Calculated properties

As3Cd2KMg2 [R-3m] by r2SCAN → volume 25.7 Å³ per atom
tin monosulfide (SnS) [P4/nmm] by r2SCAN+rVV10 → volume 25.6 Å³ per atom [observed: SnS (Pnma): volume 24.54 Å³/atom (diffraction)]
Ca2O12Rb2W3 [P2_12_12_1] by r2SCAN → volume 18.5 Å³ per atom
Ga9Ni8 [P-3m1] by r2SCAN → volume 12.4 Å³ per atom
AsF12Na2Sb [P312] by r2SCAN → volume 13.9 Å³ per atom
α-sodium ferrite [R-3m] by r2SCAN+U → volume 10.6 Å³ per atom [observed: NaFeO2 (Pna21): volume 13.60 Å³/atom (diffraction)]
half-Heusler AsCoTi by r2SCAN → volume 14.4 Å³ per atom
AgGaS4Si [I-4] by r2SCAN → volume 21.5 Å³ per atom
AsClSi [Pmn2_1] by rev-vdW-DF2 → volume 24.2 Å³ per atom
CaRaSr2 [P4/mmm] by PBEsol → volume 52.5 Å³ per atom
AsCuTe [P2_1/m] by rev-vdW-DF2 → volume 24.4 Å³ per atom
Be3Cu2Ti [P6/mmm] by PBEsol → volume 10.6 Å³ per atom
cadmium diarsenide (CdAs2) [Pna2_1] by HSE06+D3 → volume 26.2 Å³ per atom
BrINbSe2 [Cm] by r2SCAN+rVV10 → volume 28.1 Å³ per atom
Ca3Ga2Si4 [P-62m] by r2SCAN → volume 21.0 Å³ per atom
INO5 [Cm] by r2SCAN+rVV10 → volume 17.2 Å³ per atom